Task: estimate the DFT-LDA result for V2CN (No. 123) (-0.8% biaxial strain parallel to (110)) (remark: without LO-TO splitting).
Answer: highest phonon wavenumber at q = 0 (without LO–TO splitting) 657 cm-1

Task: estimate the GGA-PBEsol result for CuAu-ordered GaP0.5As0.5 (uniaxial [001] strain of +1%, laterally clamped) (remark: without LO-TO splitting).
Answer: highest phonon wavenumber at q = 0 (without LO–TO splitting) 339 cm-1

Q: What does PET-OMAD-S (machine-learned potential) give for Sn2Ge5S7 (No. 12) (remark: without LO-TO splitting)?
A: The highest phonon wavenumber at q = 0 (without LO–TO splitting) is 237 cm-1.

Q: What does GGA-PBE give for L12 Ag3Au (Pm-3m) (remark: without LO-TO splitting)?
A: The highest phonon wavenumber at q = 0 (without LO–TO splitting) is 154 cm-1.

Q: What does GGA-PBE give for LaLuO3 (No. 156) (+2.4% biaxial strain parallel to (0001)) (remark: without LO-TO splitting)?
A: The highest phonon wavenumber at q = 0 (without LO–TO splitting) is 517 cm-1.

Task: estimate the GGA-PBEsol result for zinc blende GaSb (No. 216) (-2% biaxial strain parallel to (001)) (remark: without LO-TO splitting).
Answer: highest phonon wavenumber at q = 0 (without LO–TO splitting) 231 cm-1
When unstrained GaSb (zinc blende, F-43m) is measured, the highest zone-centre phonon is 225.6 cm⁻¹ (Raman scattering).

Q: What does PET-MAD-S 1.6 (machine-learned potential) give for Ge2Si (Imm2) (at 4 GPa) (remark: without LO-TO splitting)?
A: The highest phonon wavenumber at q = 0 (without LO–TO splitting) is 425 cm-1.

Q: What does GGA-PBEsol give for ordered Hf0.5Zr0.5Se2 (No. 119) (under 4.5 GPa) (remark: without LO-TO splitting)?
A: The highest phonon wavenumber at q = 0 (without LO–TO splitting) is 230 cm-1.